Calculated properties

Within HSE06+D3(BJ), wurtzite gallium(III) phosphide (space group P63mc, #186) is found to have a computed bandgap of 2.11 eV. Measurements on GaP (P63mc) find a band gap of 2.19 eV (nanostructure, film, 10 K, photoluminescence excitation).
monoclinic ordered Ga0.75Al0.25As (space group Pm, #6) (-1% biaxial strain parallel to (001)) was studied in PBEsol, where its average volume per atom equals 22.6 Å3/atom.
trigonal Mn2Sb2Te5 (space group P-3m1, #164) (+1.5% [1-100]/[0001] shear strain) was studied in r2SCAN, where its average DOS within approximately ±0.2 eV of the Fermi level equals 0.019 states/eV per atom and its largest local magnetic moment (spin contribution) equals 4.386 μB.
monoclinic ordered Ge0.5Si0.5O2 (space group C2, #5) (12 GPa) was studied in LDA, where its average volume per atom equals 11.2 Å3/atom.
AlB2Sb3 (space group Cmcm) was studied in LDA (remark: doubtful: it includes the strain energy of another functional's geometry), where its ΔE_f equals 0.81 eV per atom.
Within BLYP, rhombohedral GaIn2BiSe6 (space group R3, #146) (remark: doubtful: it includes the strain energy of another functional's geometry) is found to have a ΔE_f of -0.34 eV per atom.
Within PBEsol, tetragonal SnCoAg (space group I4/mmm, #139) is found to have an average DOS within approximately ±0.2 eV of the Fermi level of 1.000 states/eV per atom, a spin polarization near the Fermi level of -45.35 % and a largest local magnetic moment (spin contribution) of 0.509 μB.
Within mBJ, triclinic ordered Hf0.75Zr0.25O2 (space group P1, #1) (+4.5% [010]/[001] shear strain) is found to have a computed E_g^dir of 5.268 eV.
α-germanium was studied in GFN1-xTB (tight binding), where its isotropic shear modulus μ (Hill approximation) equals 33.75 GPa, its Hill-averaged Young's modulus equals 87.14 GPa, its c11 equals 104.9 GPa, its c12 equals 51.69 GPa, its c44 equals 39.58 GPa and its ν_H equals 0.291. When Ge (Fd-3m) is measured, the shear modulus is 55 GPa (polycrystal, 298 K), the Young's modulus is 129 GPa, the C11 is 124 GPa (diamond, 298 K, ultrasound), the C12 is 48 GPa (diamond), the C44 is 67.1 GPa (diamond structure) and the Poisson's ratio is 0.28.
Bi2FeAlO6 (space group R-3) (-2% biaxial strain in the (0001) plane) was studied in HSE06, where its magnetization M equals 0.50 Bohr magnetons per atom.
monoclinic LuAlLa2O6 (space group Pm, #6) (-0.8% biaxial strain parallel to (001)) was studied in PBE (remark: doubtful), where its directional harmonic mean hole mass ⟨1/m_h*⟩⁻¹ equals 2.381 m_0.
Within PET-OMat-S (machine-learned potential), hexagonal CdW6SiSe6 (space group P-6, #174) is found to have an average volume per atom of 20.4 Å3/atom.